First-principles data

| Crystal | Symmetry | System | measured | Theory | Remark | Result |
|---|---|---|---|---|---|---|
| MnGa4 | Im-3m | at 4 GPa | - | LDA | - | net magnetic moment μ 0.0 μ_B/atom |
| V₃In | Pm-3n | - | - | HSE06 | - | formation energy from the elements 0.1 eV atom⁻¹ |
| B₃N₂As | I-4m2 | ε_[110] = +2.25%, uniaxial | - | PBEsol | - | calculated minimum direct energy gap 0.797 eV |
| BAl₂As₂Sb | Pm | - | - | PBEsol | doubtful | static dielectric constant κ 12 |
| BaCaBiH | P-6m2 | - | - | RPA@r2SCAN | - | formation energy from the elements -0.9 eV atom⁻¹ |
| Al3GaP2N2 | I4/mmm | - | - | PET-OMAD-S (machine-learned potential) | doubtful: the cell and its end members may not have kept one structure | energy of mixing ΔE_mix (reference states: Ga₂PN and Al₂PN, both in space group P4/mmm) -12.6 meV atom⁻¹ |
| CN₆O | Pnma | - | a = 5.431, b = 5.797, c = 13.8 Å (150 K, diffraction, on the paper's own axes) | r2SCAN+D3(BJ) | - | cell parameter a 5.400 Å; unit cell dimension b 5.596 Å; c-axis length 13.92 Å; ρ_calc 1.769 g/cm³; mean nearest-neighbor separation 1.173 Å; shortest center-to-vertex distance in the N coordination polyhedron 1.121 Å |
| Rb₂KNa₃F₆ | C2 | - | - | r2SCAN+D3(BJ) | - | effective mass of electrons 0.55 m_0 |
| Na₃BiSb₂Te₆ | C2/m | - | - | PBEsol | doubtful: it relaxed to a cell whose proportions differ from the given one's by over 8% | static dielectric constant κ 46 |
| strontium magnesium molybdenum oxide | P-1 | - | - | HSE06 | - | formation energy from the elements -2.7 eV atom⁻¹ |
| Al₃P₂As | I-4m2 | biaxial ε∥ = -0.5%, (110) plane | - | LDA | - | strain energy per atom 0.420 meV atom⁻¹; mean in-plane stress (negative in compression) -0.628 GPa |
| Li₄SrBi₂ | R-3m | - | - | r2SCAN | - | directional harmonic mean hole mass ⟨1/mh*⟩⁻¹ 0.229 m_0 |